Calculated properties

SevenNet-0 (machine-learned potential) predicts that Ni2Co3V (space group C2/m, monoclinic) (remark: doubtful: it relaxed to a cell whose proportions differ from the given one's by over 8%) has an E_form of -0.12 eV/atom.
PET-OMat-S (machine-learned potential) gives a neutral Ni-on-Ti antisite defect (NiTi) in NiRh2Ti (space group P4/mmm, tetragonal) (pure-element reservoirs, 32-atom supercell) a formation energy E_f of 2.90 eV.
OFR2 gives a neutral Ti monovacancy (VTi) in WTi2 (space group P-3m1, trigonal) (27-atom host supercell) a density of electronic states g(E) within roughly 0.4 eV on either side of the Fermi level of 1.370 states/eV per atom.
LDA predicts that substitutional Cl on the S site (ClS) (site 1 of 2) in Pb7S3Se4 (space group C2/m, monoclinic) (1 out of 9) has a substitution energy E_sub of -0.26 eV.
vdW-DF-cx predicts that Ru substituting for Mo in 2H-MoSe2 (space group P63/mmc) (1 in 8) (remark: doubtful: the moment doesn't fit the electron count, so bands are partly filled on this k-mesh) has a total magnetization of the cell of 1.248 μB and a max. atomic spin moment ms of 0.465 μB.
r2SCAN+D3(BJ)-ATM gives a (11-20) slab of YNaSSe (space group R3m, rhombohedral) (6.0 Å slab) a VBM depth below vacuum of 4.66 eV.
r2SCAN gives a (10-10) slab of Cu2Pt (space group P-3m1, trigonal) (4.6 Å slab) a density of electronic states g(E) within roughly 0.2 eV on either side of the Fermi level of 0.603 states/eV per atom.
PBEsol predicts that substitutional Ag on the Au site (AgAu) in SnAuMg2 (space group P4/mmm, tetragonal) (1 out of 8) has a density of electronic states g(E) within roughly 0.4 eV on either side of the Fermi level of 0.341 states/eV per atom.
LDA gives GaKH2 (space group Cmcm, orthorhombic) (remark: doubtful) a hole effective mass (harmonic mean over directions) of 0.290 m_e.
HSEsol predicts that the (010) surface of WInO4 (space group Cmmm) (10.5 Å film) has an E_vac − EF of 4.25 eV.
PBEsol predicts that a (100) slab of Nb2S (space group P4/nmm, tetragonal) (6.7 Å slab) has a γ_surf of 2.17 J/m2.
HSEsol predicts that a neutral Sn-on-Br antisite defect (SnBr) in Sn3La5Br (space group P63/mcm, hexagonal) (36-atom host supercell) has a density of electronic states g(E) within roughly 0.4 eV on either side of the Fermi level of 0.641 states/eV per atom.
LDA predicts that substitutional Ta on the Hf site (TaHf) (site 2 of 2) in ordered Hf0.5Ti0.5N (space group P-3m1, trigonal) (doped with 16.7% tantalum) has a density of electronic states g(E) within roughly 0.4 eV on either side of the Fermi level of 0.376 states/eV per atom.
HSE06 gives substitutional Cd on the Zn site (CdZn) in GaZnSr (space group P63/mmc, hexagonal) (1 out of 8) a substitution energy E_sub of -0.04 eV.
N12 predicts that substitutional N on the C site (NC) (site 2 of 2) in NbZr5C6 (space group C2/m, monoclinic) (1 out of 18) has a density of electronic states g(E) within roughly 0.4 eV on either side of the Fermi level of 0.237 states/eV per atom.
PET-MAD-S 1.6 (machine-learned potential) predicts that Ge substituting for P (site 1 of 2) in Ga6P5As (space group P31m) (1 in 15) has a substitution energy E_sub of 1.60 eV.
PBEsol gives the (11-20) surface of Au2Cu2Sn3Bi (space group P3m1) (6.4 Å film) a γ_surf of 0.81 J/m2.
PBEsol gives V2BaF6 (space group P-31m, trigonal) (remark: not the ground state) an average volume per atom of 15.9 Å^3/atom.
M06-HF gives Sr substituting for Ba in BaLa2ZnO5 (space group I4/mcm) (1 in 4) a calculated largest energy gap near the Fermi level of 11.58 eV and a calculated E_gap (HOMO-LUMO) of 11.58 eV. In the lab, BaLa2ZnO5 (I4/mcm) shows an optical gap of 4.7 eV (roughly, from a Tauc plot for an indirect gap, at an unstated temperature, by diffuse reflectance, on a powder).
r2SCAN gives Hf2TaIr5 (space group Pbam) a density of electronic states g(E) within roughly 0.4 eV on either side of the Fermi level of 0.431 states/eV per atom and an E_mix (ref. Hf3Ir5 and Ta3Ir5, both Pbam) of -25.41 meV atom⁻¹.
AM05 predicts that Co4N (space group Pm-3m) has a density of electronic states g(E) within roughly 0.4 eV on either side of the Fermi level of 1.256 states/eV per atom, a spin polarization ratio near the Fermi energy of -72.67 % and a max. atomic spin moment ms of 1.911 μB. Experimentally, Co4N (Pm-3m) has an ordered moment of 1.43 μB (film, for Co, 300 K, XMCD).
PBEsol predicts that a neutral S-on-Au antisite defect (SAu) in AuNaS2O8 (space group P21/c, monoclinic) (48-atom host supercell) has a total magnetization of the cell of 1 μB and a max. atomic spin moment ms of 0.253 μB.
r2SCAN gives NiAu3 (space group P4/mmm) a lattice parameter a of 2.926 angstrom and a lattice constant c of 7.348 angstrom.
PET-OMat-S (machine-learned potential) gives HfCuNS (space group R-3m, rhombohedral) an E_form of -1.13 eV/atom.